Computed values

formula; space group; case; functional; remark; mean atomic volume [Å^3/atom]; observed
Ba3GeO; Pm-3m, No. 221; -; vdW-DF3-opt1; -; 29.9; -
Cd4SSe2Te; R3m; -; PBEsol; -; 28.6; -
GaTlAg2O4; P-3m1, No. 164; -; MACE-MPA-0 (machine-learned potential); -; 14.8; -
Zr2Zn3Si; Pmm2; -; SevenNet-0 (machine-learned potential); -; 17.3; -
MgBeZn2Te4; R3m; -0.8% biaxial strain in the (10-10) plane; r2SCAN; -; 28.0; -
Ag4OSe; P4mm, No. 99; -; r2SCAN+D3(BJ); doubtful: it relaxed to a cell whose proportions differ from the given one's by over 8%; 20.3; -
C3IN; P2_1/m, No. 11; 6 GPa; r2SCAN+D3(BJ); -; 15.9; -
NiCN2; R-3m; -; PET-OMat-S (machine-learned potential); -; 9.8; NiCN2 (P63/mmc): volume 9.98 Å³/atom (293 K, diffraction)
ordered Al0.25Ga0.75As0.25Sb0.75; Pmm2, No. 25; -; r2SCAN; -; 27.3; -
ordered In0.25Ga0.75As0.5P0.5; Amm2, No. 38; -; r2SCAN+D4; -; 22.6; -
indium monosulfide (InS); C2/m, No. 12; -; r2SCAN+D3(BJ); -; 26.5; InS (Pnnm): volume 23.29 Å³/atom (diffraction)
AlInO3; R3m, No. 160; under biaxial strain of -1.2% in the (11-20) plane; PBEsol; -; 10.8; -